Simulation summary

We ran hybrid DFT (HSE06) on CrZrHf2N4 (Pmmm) (remark: without LO-TO splitting) and found that its maximum zone-center phonon frequency (no LO-TO splitting) is 595 cm^-1.
When Fe3Zn2Ge (R-3m) (++− spin pattern) is calculated with PBEsol+SOC, the mean density of states in a window of roughly ±0.2 eV centred on EF is 1.280 states/eV per atom, the maximum local spin moment is 1.665 μB, the magnitude of the largest atomic orbital magnetic moment is 0.070 μB and the ΔE vs. the FM-start solution is 205.0 meV per Fe atom.
We ran MACE-MPA-0 (machine-learned potential) on HfZnMgO4 (Imma) and found that its lowest zone-center optical phonon frequency (negative if imaginary) is 69.94 cm^-1.
When C26H16S2 (P2_1/c) is calculated with HSE06+D3, the volume is 10.4 Å^3/atom. In experiments on it, the volume is 10.39 Å³/atom (173 K, diffraction).